First-principles data

formula & space group & case & measured & functional & remark & calculated band gap E$_{g}$ [eV] \\
\hline
Mn$_{2}$Hf & P6$_{3}$/mmc, #194 & (10$\bar{1}$0) surface plane, d$_{slab}$ = 4.2 Å & - & PBEsol+DMFT & - & 0.0 \\
Cu$_{5}$Sb & - & (010) film, ca. 8 Å thick, outermost antimony exchanged for lead & - & HISS & - & 0.0 \\
Ag$_{4}$SiO$_{4}$ (silver orthosilicate) & P4$_{2}$/n, #86 & - & - & hybrid DFT (HSE06) & - & 2.0 \\
Pb$_{3}$BaS$_{4}$ & P4/mmm, #123 & - & - & hybrid DFT (HSE06) & - & 1.5 \\
MoTiHf$_{2}$N$_{2}$ & Amm2, #38 & (010) surface plane, d$_{slab}$ = 14.9 Å & - & hybrid DFT (HSE06) & - & 0.0 \\
GeBi$_{2}$S$_{4}$ & R$\bar{3}$m, #166 & - & - & DFT (LDA) & - & 0.6 \\
Bi$_{2}$RbCsO$_{5}$ & P1, #1 & - & - & hybrid DFT (HSE06) & - & 2.2 \\
Ba4CaTe5 & R-3m & (11-20) surface, 4.8 Å film & - & HISS & - & 3.3 \\
Ba$_{4}$O$_{3}$ & P$\bar{4}$3m, #215 & - & - & WC & doubtful: the gap is so narrow that the bands may be crossed or inverted & 0.1 \\
CaF$_{2}$ (calcium difluoride) & Fm$\bar{3}$m, #225 & (311) surface plane, d$_{slab}$ = 6.5 Å & bulk CaF2 (Fm-3m): band gap = 11.8 eV & HISS & - & 9.1 \\
NiFeK$_{2}$Cl$_{6}$ & C2, #5 & - & - & PBEsol+SOC & - & 0.2 \\
Bi$_{3}$Sr$_{8}$SbO$_{2}$ & Amm2, #38 & - & - & hybrid DFT (HSE06) & doubtful: a reported test of magnetic order or of stability may not show what is said of it & 1.5 \\